DFT results

orthorhombic Br2I2MnNa2 (Cmmm, No. 65) | HSE06 hybrid DFT | calculated Eg 3.71 eV
tetragonal FeGeO6Sb (P42nm, No. 102) | GW (G0W0@r²SCAN) | calculated Eg 3.42 eV
rhombohedral AlCuY4Zn2 (R-3m, No. 166) | r2SCAN meta-GGA | calculated Eg 0.00 eV
monoclinic IrSi2Sr2 (C2/m, No. 12) | r2SCAN meta-GGA | calculated Eg 0.00 eV
tetragonal FeMgPt2 (P4/mmm, No. 123) | HSE06 hybrid DFT | calculated Eg 0.00 eV
monoclinic CeN4Nd2Pm (P2/m, No. 10) | HSE06 hybrid DFT (remark: 4f levels left out) | calculated Eg 0.00 eV
BaLaBiO4 (Imma) | HSE06 hybrid DFT | calculated Eg 3.00 eV
SrMg3Ni (Pm-3m) | r2SCAN meta-GGA | calculated Eg 0.00 eV
cubic Br6Cs2MnSn (Fm-3m, No. 225) | r²SCAN+U+rVV10 | calculated Eg 2.31 eV
monoclinic Se3Y (C2, No. 5) | r²SCAN+rVV10 | calculated Eg 0.96 eV
triclinic C8H5Br3FNO (P-1, No. 2) | HSE06 hybrid DFT | calculated Eg 3.66 eV
monoclinic H2MnS2 (C2/m, No. 12) | HSE06 hybrid DFT | calculated Eg 0.96 eV
trigonal Na6OPo2 (P-3m1, No. 164) | HSE06 hybrid DFT | calculated Eg 1.39 eV
Pd4Cu3Bi (P4/mmm) | HSE06 hybrid DFT | calculated Eg 0.00 eV
trigonal AsCuO6Pd (P-31c, No. 163) | HSE06 hybrid DFT | calculated Eg 0.52 eV
hexagonal Ba2CaZn6 (P6/mmm, No. 191) | r2SCAN meta-GGA | calculated Eg 0.00 eV
monoclinic As2AuCuMg2 (Pm, No. 6) | HSE06 hybrid DFT | calculated Eg 0.00 eV
LaBiOS2 (P4/nmm) | HSE06 hybrid DFT | calculated Eg 1.24 eV; vs lab value: optical gap 1.0 eV (from a Tauc plot that assumes a direct transition, at an unstated temperature, by diffuse reflectance, on a powder)
Nb3AsSe3 (P63/m) | HSE06 hybrid DFT | calculated Eg 0.00 eV
monoclinic Br6HgPd (C2/m, No. 12) | HSE06 hybrid DFT | calculated Eg 1.13 eV
monoclinic Ag2CoCuO4 (P2/m, No. 10) | HSE06 hybrid DFT | calculated Eg 1.37 eV
trigonal CdGe2O8Ra3 (P-3m1, No. 164) | HSE06 hybrid DFT | calculated Eg 4.43 eV
BaAl2O4 (P212121) | HSE06 hybrid DFT | calculated Eg 5.74 eV; vs lab value: BaAl2O4 (P63): band gap 5.8 eV (approximate)
chalcopyrite CaGeN2 | HSE06 hybrid DFT | calculated Eg 4.03 eV